Measurements on unstrained NbC (rock-salt, Fm-3m) find a density of 7.6 g/cm³. r2SCAN gives NbC (P-6m2) (uniaxially strained by +1.6% along [0001]) an a of 3.048 angstrom, a cell parameter along the c axis of 2.908 angstrom, a volumetric mass density of 7.444 g/cm3, a mean NN distance of 2.283 angstrom, a d_min(C–first shell) of 2.283 angstrom and a longest C bond length in the first coordination shell of 2.283 angstrom.
r2SCAN predicts that BaCaCuZn4Ge3 (P-4m2) (+1.5% isotropic strain within the (001) plane) has an a of 4.340 angstrom, a cell parameter along the c axis of 21.25 angstrom, a volumetric mass density of 5.977 g/cm3, a mean NN distance of 2.689 angstrom, a d_min(Zn–first shell) of 2.444 angstrom and a longest Zn bond length in the first coordination shell of 2.690 angstrom.
PBEsol gives BeZn3Se4 (I-42m) an a of 5.513 angstrom, a cell parameter along the c axis of 11.00 angstrom, a volumetric mass density of 5.177 g/cm3 and a mean NN distance of 2.314 angstrom.
r2SCAN+rVV10 predicts that Sn3O4 (P21/c) (+3% isotropic strain within the (100) plane) has an a of 7.980 angstrom, a unit-cell edge length b of 4.992 angstrom, a cell parameter along the c axis of 5.934 angstrom, a volumetric mass density of 5.925 g/cm3, a mean NN distance of 2.081 angstrom and a d_min(Sn–first shell) of 2.062 angstrom.
r2SCAN gives W2Si3Ge (Amm2) an a of 4.210 angstrom, a unit-cell edge length b of 3.243 angstrom, a cell parameter along the c axis of 12.39 angstrom, a volumetric mass density of 10.30 g/cm3 and a mean NN distance of 2.600 angstrom.
r2SCAN+rVV10 predicts that SnGeSeTe (Pm) (-3% isotropic strain within the (001) plane) has an a of 4.583 angstrom, a unit-cell edge length b of 3.980 angstrom, a cell parameter along the c axis of 11.70 angstrom, a volumetric mass density of 6.191 g/cm3, a mean NN distance of 2.690 angstrom and a d_min(Ge–first shell) of 2.524 angstrom.
Measurements on C48H26N20 (P-1) find a = 6.886, b = 10.615, c = 14.45 Å (single crystal, 200 K, single-crystal X-ray diffraction, on the paper's own axes). rVV10 gives C48H26N20 (P-1) (at 4.5 GPa) an a of 6.438 angstrom, a unit-cell edge length b of 9.817 angstrom, a cell parameter along the c axis of 13.70 angstrom, a volumetric mass density of 1.740 g/cm3, a mean NN distance of 1.159 angstrom and a d_min(N–first shell) of 1.027 angstrom.
When C22H18Cl2N2Pd (P-1) is measured, a = 6.586, b = 7.314, c = 10.724 Å (single crystal, 200 K, single-crystal X-ray diffraction, on the paper's own axes). r2SCAN+D3(BJ) predicts that C22H18Cl2N2Pd (P-1) has an a of 6.495 angstrom, a cell parameter along the c axis of 10.67 angstrom, a volumetric mass density of 1.790 g/cm3, a mean NN distance of 1.197 angstrom, a d_min(Pd–first shell) of 2.019 angstrom and a longest Pd bond length in the first coordination shell of 2.019 angstrom.
r2SCAN gives Pd5AgSe (P4/mmm) an a of 4.001 angstrom, a cell parameter along the c axis of 7.082 angstrom, a volumetric mass density of 10.53 g/cm3 and a mean NN distance of 2.612 angstrom.
r2SCAN predicts that Au3CuSn3 (R-3) has an a of 7.894 angstrom, a cell parameter along the c axis of 17.22 angstrom, a volumetric mass density of 10.83 g/cm3 and a mean NN distance of 2.718 angstrom.
In experiments on unstrained Cu2ZnSiTe4 (stannite, I-42m), the density is 5.77 g/cm³ (300 K, X-ray). In experiments on unstrained Cu2ZnSiTe4 (tetragonal, I-42m), a = 5.98, c = 11.78 Å. HSE06 predicts that stannite Cu2ZnSiTe4 (I-42m) (-1.5% biaxial strain in the (110) plane) has an a of 5.977 angstrom, a cell parameter along the c axis of 11.80 angstrom, a volumetric mass density of 5.761 g/cm3, a mean NN distance of 2.552 angstrom, a d_min(Te–first shell) of 2.526 angstrom and a longest Te bond length in the first coordination shell of 2.684 angstrom.
r2SCAN gives Zn5Se4Te (R3m) an a of 4.073 angstrom, a cell parameter along the c axis of 49.84 angstrom, a volumetric mass density of 5.360 g/cm3 and a mean NN distance of 2.467 angstrom.
r2SCAN predicts that Zr8W (I4/mmm) (-0.5% isotropic strain within the (001) plane) has an a of 10.78 angstrom, a cell parameter along the c axis of 3.426 angstrom, a volumetric mass density of 7.617 g/cm3, a mean NN distance of 2.967 angstrom, a d_min(Zr–first shell) of 2.887 angstrom and a longest Zr bond length in the first coordination shell of 3.751 angstrom.
r2SCAN gives Ca2Au4GaGe3 (P-4m2) (-0.5% uniaxial strain along [001]) an a of 4.330 angstrom, a cell parameter along the c axis of 10.86 angstrom, a volumetric mass density of 9.431 g/cm3, a mean NN distance of 2.696 angstrom, a d_min(Ca–first shell) of 3.275 angstrom and a longest Ca bond length in the first coordination shell of 3.538 angstrom.
r2SCAN predicts that Ba2PbZr3O9 (C2) (+3.6% isotropic strain within the (100) plane) has an a of 10.03 angstrom, a unit-cell edge length b of 6.182 angstrom, a cell parameter along the c axis of 7.525 angstrom, a volumetric mass density of 6.401 g/cm3, a mean NN distance of 2.193 angstrom and a d_min(Zr–first shell) of 2.044 angstrom.
r2SCAN predicts that V4CuNi3 (Fmm2) (-1.5% biaxial strain in the (001) plane) has an a of 4.875 angstrom, a unit-cell edge length b of 8.226 angstrom, a cell parameter along the c axis of 9.261 angstrom, a volumetric mass density of 7.930 g/cm3, a mean NN distance of 2.432 angstrom and a d_min(Cu–first shell) of 2.438 angstrom.